Hf$_{2}$Ta$_{2}$Si$_{2}$O$_{13}$ (C2)
functional: GGA-PBE
magnetic moment per atom: 0.00 μB per atom

Mn$_{2}$FeTaO$_{6}$ (P1)
functional: r²SCAN
magnetic moment per atom: 0.50 μB per atom

SrSc2Ac2O7 (I4/mmm)
functional: GGA-PBE
theoretical band gap: 3.51 eV

CeFeNi$_{4}$ (Cmmm)
functional: r²SCAN
formation enthalpy: -0.26 eV per atom

(H$_{3}$O)UO$_{2}$(PO$_{4}$) (P2$_{1}$)
functional: r²SCAN+rVV10
formation enthalpy: -2.19 eV per atom

Cs$_{3}$MnO$_{4}$ (P2$_{1}$/m)
functional: r²SCAN+U
calculated density: 4.70 g cm⁻³
energy relative to competing phases: -168 meV atom⁻¹

NiTeF$_{6}$ (R$\bar{3}$)
functional: r²SCAN+U
formation enthalpy: -2.16 eV per atom

V2OCl2 (P-6m2)
functional: r²SCAN+rVV10
magnetic moment per atom: 0.00 μB per atom

WSb$_{2}$O$_{6}$ (Fmm2)
functional: r²SCAN+D4
average volume per atom: 13.9 Å³/atom
lab value: WSb2O6 (P-1): volume 14.04 Å³/atom (295 K, diffraction)

Li$_{3}$TaS$_{4}$ (Pmn2$_{1}$)
functional: r²SCAN
formation enthalpy: -1.31 eV per atom

Si$_{5}$TeO$_{12}$ (C2)
functional: r²SCAN
calculated density: 2.72 g cm⁻³
cohesive energy (E$_{coh}$): 5.96 eV per atom

BaLaCuS3 (Pnma)
functional: r²SCAN
formation enthalpy: -2.00 eV per atom

SrMo6S8 (R-3)
functional: GGA-PBE
formation enthalpy: -0.92 eV per atom

CsNaO (P4/nmm)
functional: r²SCAN
calculated density: 4.45 g cm⁻³
energy relative to competing phases: 12 meV atom⁻¹
cohesive energy (E$_{coh}$): 2.76 eV per atom

SrZn2N2 (P-3m1)
functional: the Wannier-Mott model (on r²SCAN's masses and permittivity)
remark: by the Wannier-Mott model
theoretical exciton binding energy included in the optical gap: 0.02 eV

CaCu3Ti4O12 (Im-3)
functional: r²SCAN+U
theoretical direct gap E$_{g}$^dir: 1.36 eV
lab value: smallest direct gap 2.2 eV (powder, optical absorption at room temperature)

vanadium tetrafluoride (VF$_{4}$) (P2$_{1}$/c), double counting: following, kelvin: 600
functional: PBEsol+DMFT at 600 K, paramagnetic
E$_{g}$ (DMFT, paramagnetic): 1.7 eV
maximum persistent local magnetic moment along one axis in the paramagnetic state (DMFT): 1.0 μ_B
maximum instantaneous local moment along a single axis (DMFT): 1.42 μ_B

Ac2CoCrO6 (R-3)
functional: r²SCAN+U
formation enthalpy: -2.86 eV per atom

KBeNbO4 (P63)
functional: r²SCAN
formation enthalpy: -2.73 eV per atom

AsTeI (P3m1)
functional: r²SCAN+rVV10
formation enthalpy: -0.12 eV per atom

Ac2RuPd (Fm-3m)
functional: r²SCAN
theoretical band gap: 0.00 eV

Na$_{2}$GaBO$_{4}$ (Pc)
functional: r²SCAN
formation enthalpy: -2.19 eV per atom

Yb$_{4}$Mg$_{3}$Ga (Im$\bar{3}$m)
functional: r²SCAN
magnetic moment per atom: 0.08 μB per atom

ferroferric oxide (Fe$_{3}$O$_{4}$) (I4$_{1}$/amd), double counting: following, kelvin: 600
functional: PBEsol+DMFT at 600 K, paramagnetic
E$_{g}$ (DMFT, paramagnetic): 3.8 eV
maximum persistent local magnetic moment along one axis in the paramagnetic state (DMFT): 4.8 μ_B
maximum instantaneous local moment along a single axis (DMFT): 4.77 μ_B

TlBaI$_{3}$ (Cmcm)
functional: r²SCAN+rVV10
calculated density: 5.24 g cm⁻³
energy relative to competing phases: 63 meV atom⁻¹
cohesive energy (E$_{coh}$): 3.27 eV per atom

N3S3Cl3 (P21/m)
functional: r²SCAN+D4
magnetic moment per atom: 0.00 μB per atom

LiBiO$_{2}$ (P$\bar{4}$2m)
functional: r²SCAN
calculated density: 7.09 g cm⁻³
energy relative to competing phases: 34 meV atom⁻¹
cohesive energy (E$_{coh}$): 3.95 eV per atom

NaCu$_{3}$S$_{2}$ (P2$_{1}$/m)
functional: r²SCAN
formation enthalpy: -0.46 eV per atom

TlAgCd$_{2}$S$_{4}$ (I$\bar{4}$)
functional: r²SCAN+rVV10
calculated density: 5.49 g cm⁻³
energy relative to competing phases: 20 meV atom⁻¹
cohesive energy (E$_{coh}$): 3.05 eV per atom

LGSe (LiGaSe$_{2}$) (P4$_{1}$2$_{1}$2)
functional: HSE
theoretical direct gap E$_{g}$^dir: 3.12 eV
lab value: LiGaSe2 (Pna21): band gap 3.66 eV (at 80 K, from the optical absorption edge, on a single crystal)

Li4VO2F3 (P63/mmc)
functional: HSE
theoretical direct gap E$_{g}$^dir: 1.95 eV

cesium hexafluorophosphate (CsPF$_{6}$) (Fm$\bar{3}$m)
functional: r²SCAN+rVV10
calculated density: 2.40 g cm⁻³
energy relative to competing phases: 72 meV atom⁻¹
cohesive energy (E$_{coh}$): 4.19 eV per atom